Calculated properties

| Compound | Symmetry | System | observed | Theory | Remark | Result |
|---|---|---|---|---|---|---|
| Cl6 Cs2 Pb1 | P3̄ | neutral chlorine vacancy, relative to the pure elements, supercell of 27 atoms | - | r²SCAN | - | defect formation energy 1.1 eV |
| HfTiAs | I4/mmm | - | - | r²SCAN+SOC | - | mean atomic volume 17 A^3/atom |
| Ca1 Cs1 I3 | Cmcm | bromine-on-iodine substitution (5-fold site), on 1 of 18 sublattice sites | - | DD-RSH-CAM | - | calculated width of the largest electronic gap close to EF 5.697 eV; calculated occupied-unoccupied gap 5.697 eV |
| ordered Mg₀.₄Cd₀.₆S | R3̄m | (112̄0)-oriented surface, slab thickness = 7.5 Å | - | HISS | doubtful: it includes the strain energy of another functional's geometry | γ_surf 0.7 J/m^2 |
| F6 Sn1 Sr1 | Fm3̄m | (001)-oriented surface, slab thickness = 17.5 Å | - | PBEsol | - | ionization potential 9.1 eV |
| Ga1 Ge5 La2 Pt2 | Amm2 | - | - | SevenNet-l3i5 (machine-learned potential) | - | ΔEf -0.8 eV atom⁻¹ |
| Ca3 Ga2 O6 | I4/mmm | (101)-oriented surface, slab thickness = 11.1 Å | - | PBEsol | - | γ_surf 0.8 J/m^2 |
| Ca1 Sn4 Sr2 Zn3 | P4̄m2 | neutral strontium vacancy, relative to the pure elements, supercell of 30 atoms | - | MACE-MPA-0 (machine-learned potential) | - | defect formation energy 2.6 eV |
| Zr2TiGeO8 | P2 | Pd substituting for Ge, 1 in 4 | - | HSE06 | - | substitutional energy 4.9 eV |
| As2 Mg2 Sr1 | P3̄m1 | (101̄1)-oriented surface, slab thickness = 10.1 Å | - | LDA | - | ionization potential 3.8 eV |
| Ag | Cmcm | - | Ag (Fm-3m): volume 17.05 Å³/atom (293 K, diffraction) | PET-MAD-S 1.6 (machine-learned potential) | - | mean atomic volume 17 A^3/atom |
| Cs2PbZn2S4 | C2/m | - | - | GAM | - | calculated width of the largest electronic gap close to EF 1.864 eV; calculated occupied-unoccupied gap 1.864 eV |